Calculated properties

When P2Zn (P21/c) is measured, the band gap is 1.6 eV (beta, monoclinic, exciton optical spectroscopy). DSH+SOC predicts that β-P₂Zn (P2₁/c) has a calculated largest energy gap near the Fermi level of 1.465 eV and a calculated occupied-unoccupied gap of 1.465 eV.

In experiments on In2O3 (R-3c), the volume is 12.61 Å³/atom (diffraction). DFT-r2SCAN gives corundum-type In₂O₃ a volume per atom of 13 A^3/atom.

DFT-PBEsol predicts that La₅Pb₃Zn (P6₃/mcm) has a D(E) averaged from about 0.4 eV below to about 0.4 eV above EF of 1.134 states/eV per atom, a shear modulus (VRH average) of 21.22 GPa, a Hill-averaged Young's modulus of 55.85 GPa, a C11 of 93.55 GPa, a C12 of 49.48 GPa and a C13 of 27.19 GPa.

DFT-HSE06 predicts that the neutral Mg_Zr defect (site 2 of 2) in MgNZr₃ (Pmmm) (supercell size: 30 atoms) has a D(E) averaged from about 0.4 eV below to about 0.4 eV above EF of 0.455 states/eV per atom.

PET-MAD-S 1.6 (machine-learned potential) predicts that the Re_Mo defect (8-fold site) in CGe₃Mo₅ (P6₃/mcm) (on 1 of 20 sublattice sites) has a substitution energy of 0.6 eV.

DFT-HSE06 gives Cr substituting for Co in CoHfF6 (Fm-3m) (1 in 4) a total spin moment per cell of 13 μ_B and a max. atomic spin moment ms of 3.690 μ_B.

DFT-r2SCAN gives a neutral Ga-on-Zn antisite in LiZn2GaSe4 (I-42m) (40-atom cell, from the pure elements) a defect formation enthalpy ΔHf of 1.6 eV.

Experiment gives bulk YGe (Cmcm) a band gap of 0 eV (metallic, no gap). DFT-HSE06 gives the (100) surface of YGe (Pnma) (7.9 Å film) a calculated Eg of 0.0 eV.

MACE-MPA-0+D3(BJ) (machine-learned potential) gives ordered Mg₀.₄Cd₀.₄Hg₀.₂Se₀.₂Te₀.₈ (Cm) a formation energy of -0.5 eV per atom.

DFT-PBEsol gives the (112̄0) AuCoIn₂Sb₂ surface (R3̄m) (d_slab = 4.4 Å) a surface energy σ of 0.8 J/m².

DFT-r2SCAN gives the Cl_Se defect (next to 2 Cd and 4 Mg) in Cd₄Mg₂S₃Se₃ (P2/m) (on 1 of 6 sublattice sites) a substitution energy of -0.2 eV.

r2SCAN+SOC predicts that Pt substituting for Al in Ti2AlN (P63/mmc) (25% Pt) has a D(E) averaged from about 0.4 eV below to about 0.4 eV above EF of 0.457 states/eV per atom.

r2SCAN+rVV10 predicts that the Cr_Mn defect in MnTe₂ (Cmcm) (on 1 of 8 sublattice sites) (remark: doubtful: it includes the strain energy of another functional's geometry) has a substitution energy of 0.5 eV.

r2SCAN+SOC gives the Sn_Pd defect (site 1 of 2) in D022 NbPd₃ (I4/mmm) (on 1 of 27 sublattice sites) a substitution energy of 0.2 eV.

HSE12s predicts that Pd substituting for Pt (next to 12 Pt) in RhPt4 (R-3m) (1 in 28) has a D(E) averaged from about 0.4 eV below to about 0.4 eV above EF of 1.079 states/eV per atom.

DFT-r2SCAN gives the (110) Cu₂MoNi surface (P4mm) (d_slab = 9.1 Å) a D(E) averaged from about 0.2 eV below to about 0.2 eV above EF of 0.758 states/eV per atom.

In the lab, Al2O3 (phase not stated) shows a mean surface energy of 0.905 J/m² (face). DFT-PBEsol predicts that the (010) Al₂O₃ surface (C2/c) (d_slab = 5.7 Å) has a surface energy σ of 1.7 J/m².

DFT-r2SCAN gives the (11-20) surface of Eu2H3Br (P-3m1) (4.0 Å film) a max. atomic spin moment ms of 6.582 μ_B.

r2SCAN+D4 predicts that kaliochalcite (Cu₂H₃KO₁₀S₂) has a max. atomic spin moment ms of 0.728 μ_B.

r2SCAN+D4 gives a neutral Al vacancy (site 3 of 4) in GaAl7P8 (P-42m) (64-atom cell) a total spin moment per cell of 3 μ_B and a max. atomic spin moment ms of 0.359 μ_B.

GAM gives ordered La₄Si₀.₅Ge₂.₅ (I4̄) (remark: doubtful: the average over energy may be far from the value at the Fermi level itself, and can even change the other way) a D(E) averaged from about 0.4 eV below to about 0.4 eV above EF of 0.919 states/eV per atom.

DFT-r2SCAN gives B₈CrNb (C2/m) a D(E) averaged from about 0.4 eV below to about 0.4 eV above EF of 0.222 states/eV per atom, a shear modulus (VRH average) of 217.9 GPa, a Hill-averaged Young's modulus of 511.5 GPa, a formation energy referenced to the Immm phases of CrB₄ and NbB₄ of 56.12 meV/atom, an isotropic Poisson ratio (VRH) of 0.174 and a polycrystalline longitudinal elastic wave velocity vl of 10.91 km/s.

SevenNet-l3i5 (machine-learned potential) gives AuHfN (R3̄m) a shear modulus (VRH average) of 35.25 GPa, a Hill-averaged Young's modulus of 97.51 GPa, a C11 of 188.6 GPa, a C12 of 133.7 GPa, a C13 of 109.2 GPa and a C33 of 176.3 GPa.

DFT-PBEsol gives Hf substituting for Ti (next to 2 As, 3 Ga and 10 Ti) in Ti10Ga3As3 (P-62m) (1 in 20) a substitution energy of -0.1 eV.